Computed values

Formula & Space group & Functional & Modulus of rigidity [GPa] & Tensile modulus [GPa] & Poisson ratio & D_calc [g/cm3] & Hydrostatic bulk modulus [GPa] & Ranganathan–Ostoja-Starzewski anisotropy index & observed \\
\hline
Ta3NiB3 & Cmcm & r2SCAN & 209 & 506 & 0.21 & 13.6 & 293 & 0.07 & - \\
Zr5ZnSb3 & #193 & r2SCAN & 75.2 & 187 & 0.24 & 7.80 & 122 & 0.09 & - \\
GdB4 & P4/mbm & r2SCAN & 155 & 362 & 0.17 & 6.47 & 182 & 0.27 & Young's modulus = 380 GPa, density = 6.47 g/cm³ (tetragonal, theoretical density), bulk modulus = 177.2 GPa (powder, 295 K, diamond-cell XRD to 10 GPa) \\
Sr3Sb2Te2S4 & #166 & r²SCAN+rVV10 & 24.0 & 59.8 & 0.24 & 4.69 & 37.6 & 0.99 & - \\